At the HSE06 level, r-BS (space group R-3m) shows a calculated min. direct gap of 4.28 eV. According to HSE06, InCl$_{2}$F (space group Immm, no. 71) has a calculated min. direct gap of 5.04 eV. At the r2SCANh level, tristrontium tungstate (space group Cc, no. 9) shows a calculated min. direct gap of 4.42 eV, a density of 6.33 g/cc and an energy above the convex hull of competing phases of -33 meV atom⁻¹. At the r2SCAN level, Pt$_{2}$IrTeSe$_{5}$ (space group Pm, no. 6) shows a calculated min. direct gap of 0.60 eV. According to HSE06, rhombohedral lanthanum aluminium oxide has a calculated min. direct gap of 5.52 eV, a calculated electronic band gap E$_{g}$ with SOC included of 5.48 eV, a density of 6.55 g/cc and an energy above the convex hull of competing phases of -44 meV atom⁻¹. In the lab, LaAlO3 (R-3c) shows a band gap of 5.6 eV (single crystal, optical measurement) and a density of 6.51 g/cm³ (pseudocubic perovskite, single crystal, 298 K). At the HSE06 level, lutetium tribromide (space group R-3c, no. 167) shows a calculated min. direct gap of 5.27 eV. According to HSE06, Zn$_{2}$Sn$_{3}$O$_{8}$ (space group C2/m, no. 12) has a calculated min. direct gap of 3.25 eV. At the r2SCAN+U level, murdochite-type Mg$_{6}$MnO$_{8}$ shows a calculated min. direct gap of 3.48 eV. At the HSE06 level, cesium metazirconate (space group Cmcm, no. 63) shows a calculated min. direct gap of 5.42 eV. At the HSE06 level, trifluorosulfonium tetrafluoroborate (space group R3m, no. 160) shows a calculated min. direct gap of 7.89 eV. At the HSE06 level, Se8S (space group C2) shows a calculated min. direct gap of 1.89 eV. According to HSE06, BaPrCuS$_{3}$ (space group Cmcm, no. 63) (remark: 4f levels left out) has a calculated min. direct gap of 2.26 eV. When BaPrCuS3 (Pnma) is measured, the band gap is 2.1 eV (powder).